- LaIr(10-10) surface in P6_3/mmc, hexagonal, 11.5 Å thick layer: DFT (PBEsol) work function φ 2.20 eV
- Lu2Sc2InN5 in C2, monoclinic: DFT (PBEsol) calculated energy band gap 0.66 eV
- GaAs in P42/mnm, (100) surface, 13.8 Å film: DFT-LDA electron affinity 4.31 eV [lab value: GaAs (F-43m): electron affinity = 4 eV (single crystal, (100) face, photoemission yield spectroscopy)]
- YNbSi in I4/mmm, tetragonal: vdW-DF2 near-Fermi-level density of states (DOS, window half-width ≈ 0.2 eV) 1.151 states/eV per atom
- Sc2Cu2Zn3(100) surface in C2/m, monoclinic, 4.2 Å thick layer: HSE12s work function φ 3.30 eV
- CuCdGaS3(010) surface in Cm, monoclinic, 5.7 Å thick layer: DFT-LDA electron affinity 4.22 eV
- Y2ZnO4 in C2/m, monoclinic, Hg replacing Zn (Hg_Zn), 1 in every 4 substituted: HSE06 hybrid DFT lattice parameter a 13.39 Å, unit-cell parameter b 3.557 Å, lattice parameter c 9.790 Å, mean distance between the dopant and its 2 nearest neighbours 1.961 Å, atomic volume change ΔΩ/Ω_0 1.188 %
- V4AuC2S(11-20) surface in P-6m2, hexagonal, 7.5 Å thick layer: HSE06 hybrid DFT calculated energy band gap 0.00 eV
- Sr4Ag in Pm-3m, cubic, neutral interstitial N (N_i), 35 atoms/cell: r²SCAN+D4 near-Fermi-level density of states (DOS, window half-width ≈ 0.4 eV) 0.904 states/eV per atom
- ordered LiYI2.5Br1.5 in Cm, monoclinic: DFT-LDA (remark: doubtful: it includes the strain energy of another functional's geometry) E_form -1.91 eV/atom
- Y3Ru2Ni in P4/mmm, (101) surface, 9.6 Å film: vdW-DF2 near-Fermi-level density of states (DOS, window half-width ≈ 0.2 eV) 0.661 states/eV per atom
- LaCrF6 in Fm-3m, cubic, O replacing F (O_F), 1 in every 24 substituted: DFT (PBEsol) net μ_spin per cell 11 μ_B, maximum spin magnetic moment on a single atom 2.483 μ_B
- Mn3P(001) surface in Cmcm, orthorhombic, 3.4 Å thick layer: PET-OMat-S (machine-learned potential) (remark: not the ground state) surface energy 2.11 J/m2
- MgZn2V2O8 in C2/m: RPA@r²SCAN E_form -2.28 eV/atom
- Li2HfTeO6 in R3, rhombohedral: GW (G0W0@r²SCAN) calculated largest eigenvalue gap in the neighborhood of the Fermi level 6.006 eV, calculated energy gap between occupied and unoccupied states 6.006 eV [lab value: band gap = 3.98 eV (powder)]
- ordered Cd0.125Zn0.875S0.75Te0.25 in P3m1, trigonal: SevenNet-0+D3(BJ) (machine-learned potential) single-crystal elastic constant C44 15.54 GPa, Poisson's ratio ν_H in the Hill approximation 0.368
- La3TiAlS7 in P6_3, hexagonal: OFR2 (remark: doubtful: the cell's symmetry or starting geometry may have kept it from a lower structure) near-Fermi-level density of states (DOS, window half-width ≈ 0.4 eV) 0.228 states/eV per atom, spin polarization ratio near the Fermi energy 81.11 %
- Nb3Mo in Fm-3m, cubic, Mn replacing Mo (Mn_Mo), 1 in every 8 substituted: r2SCAN meta-GGA lattice parameter a 6.492 Å, mean distance between the dopant and its 8 nearest neighbours 2.769 Å, atomic volume change ΔΩ/Ω_0 -0.871 %
- BaFeNiP2 in Imm2, Cs substituting for Ba, 1 in 6: HSE06 hybrid DFT (remark: doubtful: it includes the strain energy of another functional's geometry) substitution energy 2.29 eV
- Zr2ZnN(11-20) surface in R-3m, rhombohedral, 9.8 Å thick layer: vdW-DF-cx work function φ 2.73 eV
- ordered La4As2.5P0.5 in I-4, tetragonal: HSE06 hybrid DFT single-crystal elastic constant C33 123.5 GPa, single-crystal elastic constant C44 27.10 GPa, Poisson's ratio ν_H in the Hill approximation 0.282
- Ru4Zn2GaGe in P4/mmm, tetragonal, Si replacing Ge (Si_Ge), 1 in every 4 substituted: PET-OMAD-S (machine-learned potential) substitution energy -0.80 eV
- SrLaAuIn in F-43m, cubic, neutral missing Sr atom (v_Sr), 32 atoms/cell: r2SCAN meta-GGA average outward movement of the atoms coordinating the defect site 0.041 Å, largest atomic shift in the host crystal 0.189 Å
- ordered CuIn2.5Ga0.5P2S2 in I-42m, tetragonal: SOGGA11 E_form -0.29 eV/atom